{"formula": "HfGeO₄ (hafnium germanate)", "sg": "I4̄m2", "xc": "CHGNet 0.3.0 (machine-learned potential)", "incompressibility [GPa]": 185, "experimental value": "HfGeO4 (I41/a): bulk modulus 242 GPa (high-pressure angle-dispersive powder X-ray diffraction)"}
{"formula": "indium gallium selenide (InGaSe₂)", "case": "2D sheet, +1.5% in-plane biaxial strain", "xc": "PBE0@PBE", "theoretical band gap [eV]": 2.6}
{"formula": "lithium tantalum niobium oxide (Li₂TaNbO₆)", "sg": "P4/m", "xc": "PBE", "Voigt–Reuss–Hill shear modulus [GPa]": 99.20, "Young's modulus E in the Hill approximation [GPa]": 243.0, "C11 [GPa]": 237.9, "C12 [GPa]": 104.6, "C13 [GPa]": 49.96}
{"formula": "indium gallium aluminum antimonide (InGa₄AlSb₆)", "sg": "P3m1", "xc": "MACE-MPA-0 (machine-learned potential)", "Voigt–Reuss–Hill shear modulus [GPa]": 24.15, "Young's modulus E in the Hill approximation [GPa]": 61.96, "C11 [GPa]": 80.31, "C12 [GPa]": 34.64, "C13 [GPa]": 25.20, "C33 [GPa]": 97.00}
{"formula": "cadmium zinc tin oxide (CdZnSn₂O₆)", "sg": "R3", "case": "ε_biax = +0.5% in the (0001) plane", "xc": "PBE", "volume per atom [A^3/atom]": 13}
{"formula": "titanium zirconium sulfide (Ti₂ZrS₆)", "sg": "P3̄m1", "xc": "PBE+D3(BJ)", "volume per atom [A^3/atom]": 19}
{"formula": "Pb4SnSe5", "sg": "I4/mmm", "case": "+2% biaxial strain in the (001) plane", "xc": "RPBE", "theoretical band gap [eV]": 0.3}
{"formula": "zinc-blende SiGe", "xc": "Tersoff (force field)", "Voigt–Reuss–Hill shear modulus [GPa]": 56.96, "Young's modulus E in the Hill approximation [GPa]": 140.1, "relative energy E_rel (reference: P3m1 structure) [meV per atom]": -0.92}
{"formula": "Pt-Al compound PtAl", "sg": "P4/mmm", "xc": "PW91", "electronic density of states near the Fermi level (within about 0.4 eV) [states/eV per atom]": 0.336}
{"formula": "LaTiAl2O6", "sg": "I-42m", "xc": "LDA", "remark": "doubtful: it includes the strain energy of another functional's geometry", "ΔHf [eV per atom]": -3.3}
{"formula": "Ti₂SiGeO₈", "sg": "Immm", "case": "ε_biax = +1.5% in the (001) plane", "xc": "PBEsol", "me* [m₀]": 0.61}
{"formula": "Pt-Ag-Zn compound Pt₂AgZn", "sg": "P4/mmm", "xc": "PBE", "frequency of the lowest Γ-point optical mode (negative values denote imaginary frequencies) [1/cm]": 66.55}